First-principles data

| formula | symmetry | case | method | remark | result | observed |
|---|---|---|---|---|---|---|
| tetragonal ordered TiNiCuIn0.5Al0.5 | P-4m2, #115 | - | DFT (PBEsol) | - | DOS within ~0.2 eV of E_F 0.521 states/eV per atom; G_H 61.67 GPa; isotropic Young's modulus in the Voigt–Reuss–Hill (VRH) scheme 163.7 GPa; C11 268.6 GPa; C12 66.69 GPa; C13 138.1 GPa | - |
| rhombohedral ordered ZnS0.75Te0.25 | R3m, #160 | - | r2SCAN meta-GGA | - | calculated energy gap 0.71 eV | - |
| monoclinic ScSb3STe5 | Pm, #6 | - | DFT-LDA | doubtful | electron effective mass 0.31 m0 | - |
| orthorhombic CoPtB2 | Amm2, #38 | - | rMS-RPBEl | - | formation energy -0.11 eV/atom | - |
| L12 TiPd3 | - | (111) in-plane biaxial strain of +1.5% | HSE06 hybrid DFT | - | lowest ω_opt(Γ) (< 0 if imaginary) 105.3 1/cm | - |
| orthorhombic CsTlSiCl5Br | Imm2, #44 | - | HSE06 hybrid DFT | - | mass density 3.800 g cm⁻³; average nearest-neighbor distance ⟨d_NN⟩ 2.544 Å; lattice parameter along the a axis 7.162 Å; unit-cell parameter b 7.376 Å; cell length c 10.30 Å; average nearest-neighbor distance at the 6-coordinate Si site 2.251 Å | - |
| orthorhombic NaYSeTe | I212121, #24 | (001) in-plane biaxial strain of +1.6% | PET-MAD-S 1.6 (machine-learned potential) | - | strain energy E_s 3.268 meV per atom; average of the two in-plane principal stresses (tension taken as positive) 1.000 GPa | - |
| orthorhombic Pd2Cd5Cu | Cmmm, #65 | - | r2SCAN meta-GGA | without LO-TO splitting | highest-frequency Γ mode without LO–TO splitting 185 1/cm | - |
| BaMnAs | P4/nmm | - | HSE06+D3(BJ) | doubtful: it relaxed to a cell whose proportions differ from the given one's by over 8%; without LO-TO splitting | highest-frequency Γ mode without LO–TO splitting 221 1/cm | - |
| tetragonal ZrAgGa2 | P4/mmm, #123 | at 4.5 GPa | HSE06 hybrid DFT | - | DOS within ~0.2 eV of E_F 0.267 states/eV per atom; mean Fermi velocity ⟨v_F⟩ 8.016 10⁵ m/s | - |
| tetragonal MnGaSi | I4/mmm, #139 | - | HISS | - | C33 338.5 GPa; C44 68.12 GPa; ν_VRH 0.244; speed of sound (longitudinal, polycrystalline) 6.772 km s⁻¹; v_t (polycrystal) 3.938 km s⁻¹; Debye temperature derived from elastic moduli 555.0 K | - |
| hexagonal TaCuSn | P63/mmc, #194 | - | r2SCAN-L | - | DOS within ~0.2 eV of E_F 0.849 states/eV per atom | - |
| cubic BaSnF6 | Fm-3m, #225 | (001) in-plane biaxial strain of +0.8% | PBEsol+D3 | - | strain energy E_s 1.125 meV per atom; average of the two in-plane principal stresses (tension taken as positive) 0.934 GPa | - |
| Ba4Tl3InBiAs3 | Cm | - | DFT (PBEsol) | - | m_h* (harmonic average over directions) 0.514 m0; G_H 18.14 GPa; isotropic Young's modulus in the Voigt–Reuss–Hill (VRH) scheme 46.21 GPa; maximum phonon frequency at Γ (simulation cell) 147.4 1/cm; mixing energy relative to Ba4Tl3InAs4 and Ba4Tl3InBi4 in the Cm structure 9.045 meV per atom; ν_VRH 0.274 | - |
| rhombohedral ordered Mg0.2Cd0.2Zn0.6S | R3m, #160 | (0001) in-plane biaxial strain of +2% | r2SCAN meta-GGA | - | strain energy E_s 6.674 meV per atom; average of the two in-plane principal stresses (tension taken as positive) 2.454 GPa | - |
| La3Cd | Pm-3m | - | DFT-LDA | doubtful | DOS within ~0.2 eV of E_F 1.146 states/eV per atom; mean Fermi velocity ⟨v_F⟩ 3.454 10⁵ m/s | - |
| orthorhombic ZrSSe | Pnma, #62 | - | r2SCAN meta-GGA | - | V/N 21.9 A^3/atom | - |
| triclinic CuAuCdGeS3Te | P1, #1 | at 1 GPa | HSE06 hybrid DFT | - | lattice parameter along the a axis 5.758 Å; unit-cell parameter b 5.751 Å; cell length c 6.804 Å; mass density 6.064 g cm⁻³; average nearest-neighbor distance ⟨d_NN⟩ 2.357 Å; smallest first-neighbour distance of copper 2.299 Å | - |
| tetragonal CoAuIn4 | P4/mmm, #123 | - | r2SCAN meta-GGA | - | lowest ω_opt(Γ) (< 0 if imaginary) 76.68 1/cm | - |
| tetragonal Ir2CuZn5 | I4/mmm, #139 | - | vdW-DF-cx | - | V/N 13.1 A^3/atom | - |
| rhombohedral Sn7STe6 | R-3m, #166 | - | PET-OMAD-S (machine-learned potential) | without LO-TO splitting | highest-frequency Γ mode without LO–TO splitting 178 1/cm | - |
| tetragonal ScHfS | P4/nmm, #129 | - | SOGGA11 | - | formation energy -1.27 eV/atom | - |
| tetragonal O | P42/mnm, #136 | at 1.5 GPa | HSE06+D3 | without LO-TO splitting | highest-frequency Γ mode without LO–TO splitting 1743 1/cm | - |
| wurtzite BAs | P63mc | -1.5% uniaxial strain along [0001] | WC | - | V/N 13.4 A^3/atom | unstrained BAs (F-43m): volume 13.63 Å³/atom (diffraction) |
| MgCdZnO3 | P3m1 | -0.75% uniaxial strain along [1-100] | r2SCAN meta-GGA | - | strain energy E_s 0.219 meV per atom; uniaxial stress (tension positive) -0.660 GPa | - |
| orthorhombic KH2I | Pmmn, #59 | - | r2SCAN meta-GGA | - | mass density 2.149 g cm⁻³; average nearest-neighbor distance ⟨d_NN⟩ 2.124 Å; lattice parameter along the a axis 4.908 Å; unit-cell parameter b 4.997 Å; cell length c 10.59 Å; average nearest-neighbor distance at the 14-coordinate K site 4.090 Å | - |
| orthorhombic In4As3Bi | Amm2, #38 | - | PBE0 | - | V/N 30.7 A^3/atom | - |
| In6Al2P5As3 | Cm | - | DFT-LDA | - | electron effective mass 0.05 m0 | - |
| cubic NbRuAs | F-43m, #216 | - | MS-B86bl | - | electron effective mass 0.29 m0 | - |
| trigonal CdAs2O6 | P-31m, #162 | - | r2SCAN meta-GGA | without LO-TO splitting | highest-frequency Γ mode without LO–TO splitting 757 1/cm | - |
| tetragonal Ti2AuAg3 | P4mm, #99 | keeping the Sc2AuAg3 lattice | DFT (PBEsol) | - | net magnetization 0.15 Bohr magnetons per atom | - |
| rhombohedral CaLa2Au | R-3m, #166 | - | MS-PBEl | - | calculated energy gap 0.00 eV | - |